With HSE06 hybrid DFT, we obtain for Ga4InAlP4As2 [Cm, monoclinic] a theoretical direct band gap of 2.144 eV.
With PET-OMAD-S (machine-learned potential), we obtain for corundum-type In2O3 (-1% (0001) biaxial strain) (remark: without LO-TO splitting) a highest optical phonon frequency at Γ of 596 cm^-1. As measured, unstrained In2O3 (R-3c) has a highest zone-centre phonon of 590.3 cm⁻¹ (powder, room-temperature Raman scattering).
With PET-OMat-S (machine-learned potential), we obtain for CoReGe2 [P2_1, monoclinic] (remark: without LO-TO splitting) a highest optical phonon frequency at Γ of 293 cm^-1.
With r2SCAN meta-GGA, we obtain for Pb2Sn8Se5Te5 [Cm] a theoretical band-gap energy of 0.22 eV.
Calculations on Co3ZrSi4 [Pmm2, orthorhombic] with PET-OMat-S (machine-learned potential) yield a min. optical phonon freq. at Γ (imag. as negative) of -35.82 cm^-1.
With r2SCAN meta-GGA, we obtain for MoVN2 [P-6m2, hexagonal] (-1% (0001) biaxial strain) a V/N of 9.2 Å³/atom.
With PBE+D3, we obtain for GeSi2N4 [P2_1/m, monoclinic] a directional harmonic mean hole mass ⟨1/m_h*⟩⁻¹ of 1.118 m₀.
With PBE+D3(BJ), we obtain for InSb3SeTe5 [Cm, monoclinic] an E_f of -0.12 eV/atom.
Calculations on VBiSe4 [Cmmm, orthorhombic] with PW91 yield a magnetic moment of 0.11 μB per atom.
Calculations on Rb3Cl2Br [P-6m2] (-1.2% uniaxial strain along [0001]) with PBE+D3(BJ) yield a theoretical direct band gap of 4.280 eV.
With DFT-LDA, we obtain for NiAgIr6 [P-6m2, hexagonal] a magnetic moment of 0.14 μB per atom.
Calculations on Ge5C3 [P3m1, trigonal] with GFN1-xTB (tight binding) (remark: without LO-TO splitting) yield a highest optical phonon frequency at Γ of 673 cm^-1.
Calculations on Cu2Ni [C2/m, monoclinic] with DFT (PBE) (remark: doubtful) yield a mean density of states in a window of roughly ±0.2 eV centred on E_F of 0.693 states/eV per atom.
Calculations on BiSbSe3 [Pnma, orthorhombic] (-2% uniaxial strain parallel to [010]) with PBE+D3(BJ) yield a maximum distance from Sb to its first-shell neighbors of 3.044 angstrom and an average transverse strain of 0.571 %.
Calculations on rock-salt HfN [Fm-3m] (-1% biaxial strain in the (001) plane) with r2SCAN meta-GGA yield a mean density of states in a window of roughly ±0.2 eV centred on E_F of 0.286 states/eV per atom and a mean magnitude of the group velocity on the Fermi surface of 11.34 10⁵ m/s.
With r2SCAN meta-GGA, we obtain for V2Cd3O7 [Cmc2_1, orthorhombic] a magnetic moment of 0.17 μB per atom.